{"compound": "O8 Po1 Th3", "space_group": "#221", "method": "DFT (r2SCAN)", "calculated band gap [eV]": 3.0}
{"compound": "Au4 Rb1 Sn5", "space_group": "#187", "system": "(0001) face, differently terminated", "method": "DFT (r2SCAN)", "surface energy per unit area [J/m2]": 0.5}
{"compound": "Mo5 S13 Ti2", "space_group": "#146", "method": "DFT (LDA)", "formation enthalpy [eV per atom]": -1.1}
{"compound": "Cl2 Pd1 S6", "space_group": "#14", "method": "vdW-DF3-opt2", "interlayer sliding barrier [meV/Å²]": 4.10, "barrier height for layer gliding (at the higher-barrier gap where there are two) [meV/Å²]": 4.10}
{"compound": "Ba1 Cu2 Te2", "space_group": "#62", "system": "H in an interstitial position (H_i)", "method": "the study of a defect in HSE06 (on r2SCAN+rVV10's structures)", "HSE06 donor ionization energy [eV]": 1.11, "HSE06 acceptor ionisation energy of the defect, measured from the top of the valence band [eV]": 0.20, "deepest defect energy level above the VBM or below the CBM, whichever is closer (DFT-HSE06) [eV]": 0.20}
{"compound": "O4 Pu1 Y1", "space_group": "#123", "method": "DFT (r2SCAN)", "atomic volume [Å^3/atom]": 12}
{"compound": "H|Si6|H at −2% strain with 9×10¹² electrons per cm²", "method": "Our DFT code (LDA, rigid bands)", "bandgap Stark shift [meV]": -71, "t_CET [nm]": 1.87}
{"compound": "Ge center in Al11Ga25N36", "method": "VASP (PBE+U)", "transition level referenced to the VBM [eV]": 1.920, "DLTS peak temperature T_m [K]": 1920, "emission energy [eV]": 1.66, "radiative electron-capture coefficient C_n [10⁻¹³ cm³/s]": 0.174}
{"compound": "F16 Li4 O7 Re4 S1", "space_group": "#6", "system": "gap: HSE06, wavelength: 589, thickness: 500", "method": "an independent-particle absorption spectrum (r2SCAN, shifted to HSE06's gap)", "calculated absorption onset offset E_onset − E_g [eV]": 0.19, "589 nm refractive index": 1.97, "Δn(589 nm)": 0.227}
{"compound": "NaCl-type CeS", "method": "DFT (PBE)", "magnetic moment [μB/atom]": 0.0}
{"compound": "Fe2PdCuSb2", "space_group": "Pmma", "method": "DFT (r2SCAN)", "density [g/cm^3]": 8.80, "signed distance to the hull of all other phases (positive above) [meV atom⁻¹]": 116, "cohesion energy [eV per atom]": 3.79, "DOS at the Fermi level [per eV per atom]": 0.44}
{"compound": "B1 Ge1 Nb1", "space_group": "#63", "method": "r2SCAN+rVV10", "density [g/cm^3]": 7.82, "cohesion energy [eV per atom]": 6.18, "DOS at the Fermi level [per eV per atom]": 0.153}
{"compound": "ottemannite Sn2S3", "measured": "band gap = 1.1 eV", "method": "r2SCAN+rVV10", "calculated band gap [eV]": 0.8}
{"compound": "Ni2 P2 Pr1", "space_group": "#139", "method": "DFT (r2SCAN)", "density [g/cm^3]": 7.08, "DOS at the Fermi level [per eV per atom]": 0.34}
{"compound": "Ba3 O1 Pd1", "space_group": "#148", "method": "r2SCAN+rVV10", "formation enthalpy [eV per atom]": -1.2}
{"compound": "GeO2, doped with 10^15.2 cm⁻³ Al, grown at 950 °C with anion share 1 and 10^−1 bar of hydrogen, annealed at 950 °C", "method": "VASP (PBEsol)", "remark": "hydrogen from H2 or its compound with the anion, whichever gives it the lower chemical potential; an upper limit", "log10 of the compensating charge density in cm⁻³": 12}
{"compound": "Ir1 La2 Si3", "space_group": "#191", "system": "(11-21) face", "method": "DFT (r2SCAN)", "surface energy per unit area [J/m2]": 1.3}
{"compound": "Mn8 O21 Sr8", "space_group": "#10", "method": "r2SCAN+U", "maximum local magnetic moment [Bohr magnetons]": 3.24, "μ_0M [T]": 0.00, "lowest energy among non-FM spin configurations, referenced to FM [meV per magnetic atom]": -10}
{"compound": "sinhalite (MgAlBO4)", "system": "H in an interstitial position (H_i)", "method": "DFT (r2SCAN)", "E_bind (single H interstitial) [eV]": -3.21, "effective volume of one added hydrogen atom [Å3]": 3.5, "change in total cell magnetisation on addition of one hydrogen atom [Bohr magnetons]": 1}
{"compound": "Na5C2H3Cl5", "space_group": "#10", "method": "a learned potential, harmonic, on a structure that the potential relaxed and DFT didn't", "minimum optical mode frequency at Γ from a machine-learning force field (MLFF, imaginary modes negative) [cm^-1]": 15, "MLIP highest zone-center phonon frequency without the non-analytical correction [cm^-1]": 3053, "lowest cell-doubling zone-boundary phonon frequency (MLIP, imaginary modes shown as negative) [cm^-1]": 4, "imaginary soft-mode frequency from an ML potential (most negative value, 0 if none) [cm^-1]": 0, "phonon ω_max (MLIP) [cm^-1]": 3055, "average phonon frequency from a machine-learning interatomic potential [cm^-1]": 553}
{"compound": "Ag2 F6 Pt1", "space_group": "#147", "method": "a learned potential, on slabs that it relaxed and DFT didn't", "⟨γ⟩_Wulff (MLIP-relaxed slabs, not DFT-relaxed) [J/m2]": 0.29, "Wulff area fraction of the main facet family from slabs relaxed with a machine-learning potential but not with DFT [%]": 36, "flatness of the Wulff construction from slabs optimized with a machine-learned interatomic potential and not with DFT": 1.59, "elongation of the equilibrium crystal shape from slabs relaxed with a machine-learned potential rather than DFT": 1, "Wulff shape sphericity (MLIP-relaxed slabs, no DFT relaxation)": 0.90}
{"compound": "NV⁻ center in 3C-SiC with 3.55% ¹³C and 0.5% ²⁹Si under (+1, +1, +1)% strain", "method": "r2SCAN hyperfine tensors", "number of nuclear memories per center": 0.549}
{"compound": "N4 Sc3 Ta1", "space_group": "#221", "method": "DFT (r2SCAN)", "density [g/cm^3]": 7.04, "signed distance to the hull of all other phases (positive above) [meV atom⁻¹]": 50, "cohesion energy [eV per atom]": 6.87, "DOS at the Fermi level [per eV per atom]": 0.20}
{"compound": "zinc-doped GaSb containing 30 mol% AlSb, with a dopant concentration of 10^19.38 cm⁻³, after growth in 10^−1 bar of hydrogen at 400 °C and anion share 1 followed by annealing at 400 °C", "method": "VASP (PBEsol with hybrid band edges)", "log10 hole carrier concentration (cm-3)": 19.38, "thermal ionisation energy of the acceptor [eV]": 0.0175, "log10 of the compensating charge density in cm⁻³": 15.09, "supersaturation of the dopant [eV]": -0.198}
{"compound": "Cu1 Ga1 Mg1", "space_group": "#63", "method": "DFT (r2SCAN)", "magnetic moment [μB/atom]": 0.0}
{"compound": "Na1 O6 Te1 V1", "space_group": "#113", "method": "r2SCAN+U", "magnetic moment [μB/atom]": 0.0}
{"compound": "Ni2 Pb1 Tb5", "space_group": "#140", "method": "DFT (r2SCAN)", "density [g/cm^3]": 9.36, "signed distance to the hull of all other phases (positive above) [meV atom⁻¹]": 35, "DOS at the Fermi level [per eV per atom]": 0.90}
{"compound": "hexagonal WC", "space_group": "#187", "measured": "formation enthalpy = -38.1 kJ/mol (hexagonal, 298 K, error above 10%)", "method": "DFT (r2SCAN)", "formation enthalpy [eV per atom]": -0.2}
{"compound": "calcite-type InBO3", "measured": "band gap = 5.4 eV (powder)", "method": "hybrid DFT (HSE06)", "calculated band gap [eV]": 4.7}
{"compound": "double perovskite Cs2NaScCl6", "space_group": "#225", "method": "hybrid DFT (HSE06)", "calculated min. direct gap [eV]": 5.54}
{"compound": "As1 F9 Pb1", "space_group": "#15", "method": "hybrid DFT (HSE06)", "calculated band gap [eV]": 3.1}
{"compound": "B1 Ca1 Ni4", "space_group": "#191", "method": "DFT (r2SCAN)", "formation enthalpy [eV per atom]": -0.3}